Computed values

compound, symmetry, system, method, remark, result, experiment
cubic CdF2, -, -, r²SCAN-L, without LO-TO splitting, maximum zone-center phonon frequency (no LO-TO splitting) 302 cm⁻¹, "highest zone-centre phonon 315 cm⁻¹ (300 K, Raman scattering)"
cubic Heusler GaMnNi2, -, -, HSEsol, -, formation enthalpy -0.49 eV/atom, "formation enthalpy -119.2 kJ/mol, or -0.3089 eV/atom (298 K, direct reaction calorimetry)"
scheelite-type MoBaO4, -, -, "revPBE+D3, under hydrostatic pressure", -, bulk modulus K 57 GPa, "bulk modulus 56 GPa (scheelite, high-pressure synchrotron powder X-ray diffraction)"
tetragonal Tl2TeBr6, P4/mnc, -, OFR2, -, mean atomic volume 32.1 Å^3/atom, volume 33.10 Å³/atom (diffraction)
B20 ReSi, -, -, revPBE+D3, -, lattice parameter a 4.731 Å, a = 4.775 Å (FeSi type)
NaCl, -, on the r2SCAN structure, B3LYP, -, "theoretical smallest direct band-gap energy Eg,dir 6.87 eV", band gap 8.8 eV (cubic)
L21 AlNbNi2, -, -, MS2, -, formation enthalpy -0.41 eV/atom, -
SrSeO4, P21/c, on the r2SCAN structure, G0W0@HSE06, -, theoretical energy band gap 7.83 eV, -
cubic BiPdLa, F-43m, -, PBE0, -, "theoretical smallest direct band-gap energy Eg,dir 1.45 eV", -
orthorhombic Ta2CaO6, -, -, r²SCANh, -, ε∞ 4.33, -
ferroelectric NbLiO3, -, -, B3LYP, -, orientation-averaged shear modulus G 62.0 GPa; polycrystalline Young's modulus E 157 GPa; ν (polycrystalline) 0.263; elastic tensor component C11 195 GPa; elastic tensor component C12 60.3 GPa; elastic tensor component C13 61.8 GPa, "shear modulus 68 GPa, Young's modulus 170 GPa, Poisson's ratio 0.25, C11 200 GPa (trigonal, single crystal, 298 K, adiabatic), C12 53 GPa (trigonal, single crystal, 298 K), C13 75 GPa (trigonal, single crystal, 293 K, ultrasonic)"
tiemannite (HgSe), -, -, r²SCAN+D3, -, "sound velocity, longitudinal 2.96 km/s; transverse sound velocity 1.28 km/s; θ_Debye 138 K", "Debye temperature 151 K (zincblende, from elastic constants, low-temperature limit)"
brownmillerite Fe2Ca2O5, -, -, PBE+D3, -, elastic tensor component C33 196 GPa; elastic tensor component C44 59.4 GPa; elastic tensor component C66 56.6 GPa, -
trigonal TaGa3Sr3Si2O14, P321, -, r²SCAN+rVV10, -, mean atomic volume 13.0 Å^3/atom, volume 13.15 Å³/atom (diffraction)
1T-HfTe2, -, -, B3LYP, it relaxed far from the starting structure, mean atomic volume 55.5 Å^3/atom, -
orthorhombic CrOCl, Pmmn, -, revPBE+D3, -, bulk modulus K 44 GPa, "bulk modulus 29 GPa (orthorhombic FeOCl-type layered ambient phase, single crystal, single-crystal x-ray diffraction in diamond anvil cell)"